First-principles data

* elemental selenium (Se) [C222₁], uniaxial strain ∥ [100]: +0.5%: PET-OMat-S+D3(BJ) (machine-learned potential) (remark: doubtful: it relaxed to a cell whose proportions differ from the given one's by over 8%) atomic volume 27.6 Å³ per atom; vs experimental value: unstrained Se (P21/c): volume 30.28 Å³/atom (diffraction)
* Co₄GaSc₅ [P4/mmm], uniaxial strain ∥ [100]: +0.8%: SevenNet-l3i5 (machine-learned potential) atomic volume 16.1 Å³ per atom
* MgTiAg4 [Cmmm]: SevenNet-0 (machine-learned potential) min. optical phonon freq. at Γ (imag. as negative) -33.61 cm-1
* ordered Ge₀.₁₂₅Si₀.₈₇₅ [Cm], +1.6% equibiaxial strain in (010): PBEsol harmonic average of the effective mass of holes over crystal directions 0.199 mₑ, E_strained − E_unstrained 6.384 meV/atom, ⟨σ_∥⟩ (tension positive) 3.091 GPa
* GaIrMgNi [F-43m]: LDA incompressibility 183 GPa
* GeLiNbRu [F-43m]: HSE06 m_e* 0.35 mₑ
* AuLaO₃ [Ama2]: r²SCAN theoretical band gap 2.22 eV
* NbCu2CoAl2 [Pmma], +2% uniaxial strain along [010], other dimensions held: LDA theoretical band gap 0.00 eV
* VFe8 [I4/mmm], +1.5% biaxial strain in the (001) plane: PBEsol (remark: doubtful) net spin moment 1.78 μ_B/atom
* AuCrRh₆ [P4/mmm]: PBEsol DOS within ~0.2 eV of E_F 1.043 states/eV per atom, DOS spin polarization near E_F 11.51 %, G_H 141.2 GPa, aggregate Young's modulus Y (VRH) 360.8 GPa, elastic tensor component C11 408.6 GPa, elastic tensor component C12 218.9 GPa
* A15 triniobium aluminide [Pm-3n], under an applied pressure of 4.5 GPa: PBEsol DOS within ~0.2 eV of E_F 1.463 states/eV per atom
* CsLaO₆Sn₂ [P4/mmm], uniaxial strain ∥ [001]: -1.5%: r²SCAN (remark: doubtful) harmonic average of the effective mass of holes over crystal directions 1.948 mₑ
* CuAl2O4 [Fd-3m], +0.5% uniaxial strain along [111]: PBEsol DOS within ~0.4 eV of E_F 0.486 states/eV per atom, DOS spin polarization near E_F -69.23 %, largest on-site spin moment 0.634 Bohr magnetons, E_strained − E_unstrained 0.115 meV/atom, σ_uniaxial (tensile > 0) 1.018 GPa
* Fe₂Pd₅ [Immm]: MACE-MPA-0 (machine-learned potential) incompressibility 165 GPa
* post-perovskite magnesium metagermanate, +1% equibiaxial strain in (001): r²SCAN m_e* 0.30 mₑ
* Ag₆HfMg₃Ti₂ [Cmmm], uniaxial strain ∥ [100]: +2%, transverse dimensions constant: PBEsol+DMFT largest long-lived d-shell local moment in the paramagnetic state 0.818 Bohr magnetons, largest unscreened (instantaneous) d-shell local moment 1.827 Bohr magnetons, quasiparticle mass enhancement 1.577